DFT results

r2SCAN+rVV10 predicts that the (1 0 0) facet of triclinic Co₃Mn₄SiO₁₃(OH)₃ in P1 has a surface energy per unit area of 1.6 J m-2. r2SCAN+rVV10 predicts that triclinic HgSc₂SiO₆ in P1̄ has a volume of 12 Å³ per atom. r2SCAN+rVV10 predicts that orthorhombic ZnWS₄ in I222 has a D_calc of 4.18 g/cm3 and an energy of cohesion of 4.26 eV atom⁻¹. r2SCAN meta-GGA gives monoclinic LaScHfO₅ in C2/m a volume of 14 Å³ per atom. r2SCAN meta-GGA predicts that monoclinic W₆B in C2/m has a magnetic moment per atom of 0.0 Bohr magnetons per atom. r2SCAN meta-GGA gives rhombohedral NaNbTe₂ in R3̄m a heat of formation of -0.7 eV atom⁻¹. r2SCAN+U predicts that monoclinic Co₂InAlO₆ in P2₁/c has a volume of 11 Å³ per atom. When Ta2N (P-31m) is measured, the formation enthalpy is -270.7 kJ/mol (298.15 K, combustion bomb calorimetry). r2SCAN meta-GGA gives trigonal Ta₂N in P3̄1m a heat of formation of -1.0 eV atom⁻¹.